Calculated properties

DFT-r2SCAN predicts that InAl2As3 in Cc has an average volume per atom of 25 A^3/atom.
DFT-r2SCAN predicts that the La-Mn-Bi compound La3MnBi5 in P6_3/mcm, #193 has an average volume per atom of 30 A^3/atom. Experiment gives it a volume of 29.46 Å³/atom (193 K, diffraction).
r²SCAN+U predicts that LuWO4 (lutetium tungsten oxide) in P2/c, #13 has an average volume per atom of 12 A^3/atom.
DFT-r2SCAN predicts that Ti3SnO8 (titanium tin oxide) in P2, #3 has an average volume per atom of 11 A^3/atom.
DFT-r2SCAN predicts that the Li-Au-Cd compound LiAu2Cd in I-4m2, #119 has an average volume per atom of 17 A^3/atom.
r²SCAN+rVV10 predicts that Al2GeTe in I-42d has an average volume per atom of 26 A^3/atom.
DFT-r2SCAN gives Ca2NCl in R-3m, #166 an average volume per atom of 19 A^3/atom.
DFT-r2SCAN gives YTi2N (yttrium titanium nitride) in Cmmm, #65 an average volume per atom of 17 A^3/atom.